Simulation summary

Crystal & Symmetry & System & Functional & Result & experiment \\
\hline
tetragonal ZrO2 & P42/nmc, tetragonal & - & PET-OMat-S (machine-learned potential) & volume 11.6 Å³ per atom & volume 11.16 Å³/atom (diffraction) \\
tetragonal BaSrTi2O6 & P4mm, tetragonal & uniaxial [100] strain of +1.2% & PBE & energy relative to the unstrained cell 1.144 meV/atom; uniaxial stress, positive in tension 2.390 GPa & - \\